Calculated properties

With DFT (PBE), we obtain for BrCu2I (space group Pmc21) a calculated smallest direct gap of 0.763 eV.

Experimentally, LaNbO4 (monoclinic fergusonite, C2/c) has a band gap of 4.35 eV (powder, UV-vis diffuse reflectance). With DFT (PBE), we obtain for LaNbO4 (space group P-4m2) a calculated smallest direct gap of 2.073 eV.

With LAK, we obtain for B4N5Sc (space group R3m) a calculated smallest direct gap of 2.622 eV.

With r²SCANh, we obtain for Ca2O6SnTi (space group P4/mmm) a calculated smallest direct gap of 3.784 eV.

With DFT (r2SCAN), we obtain for orthorhombic SiS2 (space group Ibam) a calculated smallest direct gap of 3.346 eV.

As measured, unstrained AgCl (Fm-3m) has a smallest direct gap of 5.1 eV (roughly, at an unstated temperature, from the absorption edge). Calculations on B1 AgCl ((001) biaxial strain, ε_∥ = +1%, ε_⊥ = 0) with DFT (LDA) yield a calculated smallest direct gap of 3.068 eV.

Calculations on AlCu2InSe4 (space group I-4) with r²SCANh yield a calculated smallest direct gap of 1.374 eV.

With PBE0@PBE, we obtain for Cl2F2HgK2 (space group I4/mmm) a calculated smallest direct gap of 5.707 eV.

Calculations on half-Heusler HfNiSn (uniaxial strain ∥ [111]: -4.5%) with DFT (PBE) (remark: doubtful: the gap is so narrow that the bands may be crossed or inverted) yield a calculated smallest direct gap of 0.861 eV.

With HSE06@PBE, we obtain for O2SbTl (space group P4mm) ((001) biaxial strain, ε_∥ = -2.25%, ε_⊥ = 0) a calculated smallest direct gap of 2.716 eV.

Calculations on a nanosheet of Ge2S5SbSc (ε = +2% along the shortest lattice translation, zero transverse strain) with hybrid DFT (HSE06) yield a calculated smallest direct gap of 1.180 eV.

Calculations on AlGaIn2S6 (space group P-6m2) (pressure: 0.5 GPa) with DFT (PBEsol) (remark: doubtful: the gap is so narrow that the bands may be crossed or inverted) yield a calculated smallest direct gap of 0.171 eV.

Calculations on tetragonal O3PbTi (under biaxial strain of -1% in the (001) plane) with GW (G0W0@PBE) yield a calculated smallest direct gap of 4.138 eV.

With DFT (PBE), we obtain for As2Mg3O8 (space group P21/c) a calculated smallest direct gap of 3.683 eV.

Calculations on GeN4Si2 (space group Cc) (uniaxial strain ∥ [010]: -0.5%) with DFT (PBE) yield a calculated smallest direct gap of 3.358 eV.

Calculations on TiSi3O8 (space group C2/m) (on the lattice of GeSi3O8) with PBE0 yield a calculated smallest direct gap of 4.387 eV.

Calculations on Ba2O6TiZr (space group P4/mmm) (uniaxial strain ∥ [110]: +1.2%) with hybrid DFT (HSE06) yield a calculated smallest direct gap of 3.320 eV.

With PBE0, we obtain for Cu2S2Se2W (space group Fmm2) a calculated smallest direct gap of 2.818 eV.

With HSE06@PBE, we obtain for Br2PPb2Rb (space group P-6m2) (under biaxial strain of -1% in the (0001) plane) a calculated smallest direct gap of 0.654 eV.

Measurements on CdZnSe2 (alloy, F-43m) find a band gap of 2.1 eV (experimental value quoted from Adachi's 2009 compilation). Calculations on CdZnSe2 (space group P3m1) with PBE0 yield a calculated smallest direct gap of 2.200 eV.

Calculations on Ba2SrTi3O9 (space group P3m1) (+1.5% biaxial strain in the (001) plane) with DFT (PBE) (remark: doubtful: the cells may differ in a second way, such as a distortion that only some of them made, so their differences needn't come from the stated change) yield a calculated smallest direct gap of 2.655 eV.

Calculations on a nanosheet of IInTe (uniaxial strain of +3% parallel to the shortest primitive vector) with HSE06@PBE yield a calculated smallest direct gap of 2.598 eV.

With HSE06@PBE, we obtain for BGaP2 (space group R3m) (uniaxial strain ∥ [0001]: +0.5%) a calculated smallest direct gap of 2.123 eV.

With HSEsol, we obtain for Hf2N2O (space group P21/m) a calculated smallest direct gap of 2.798 eV.

Calculations on Ge2Si3Sn (space group P3m1) (uniaxial strain ∥ [1-100]: +1.5%) with DFT (PBE) (remark: doubtful: the gap is so narrow that the bands may be crossed or inverted) yield a calculated smallest direct gap of 0.032 eV.

Measurements on CSi (3C, F-43m) find a smallest direct gap of 6.0 eV (298 K). Calculations on 4H-CSi (space group P63mc) (initialized in form 1 of P63mc) with optB88-vdW yield a calculated smallest direct gap of 3.678 eV.

With PBE0@PBE, we obtain for Ge2N4Si (space group R3m) (under biaxial strain of -1.5% in the (0001) plane) a calculated smallest direct gap of 3.792 eV.

With DFT (LDA), we obtain for GeSSeSn (space group Pm) (under biaxial strain of +2% in the (001) plane) a calculated smallest direct gap of 0.955 eV.

As measured, unstrained In2Ge2O7 (C2/m) has a band gap of 4.43 eV. With PBEsol0, we obtain for In2Ge2O7 (space group Fd-3m) (+0.5% biaxial strain in the (110) plane) a calculated smallest direct gap of 3.699 eV.

With hybrid DFT (HSE06), we obtain for Al2N3Sc (space group P63mc) (with the lattice vectors of GaAl2N3) a calculated smallest direct gap of 4.500 eV.

Calculations on Al3La2O9Y (space group Cmmm) with RPBE yield a calculated smallest direct gap of 3.579 eV.

With hybrid DFT (HSE06), we obtain for CO4Si (space group C2221) (uniaxial strain ∥ [001]: -3.6%) a calculated smallest direct gap of 8.613 eV.